Simulation summary

Experiment gives FeRh (Pm-3m) a volume of 13.41 Å³/atom (diffraction). Calculations on CsCl-type FeRh with vdW-DF-cx yield a volume of 13 Å³ per atom.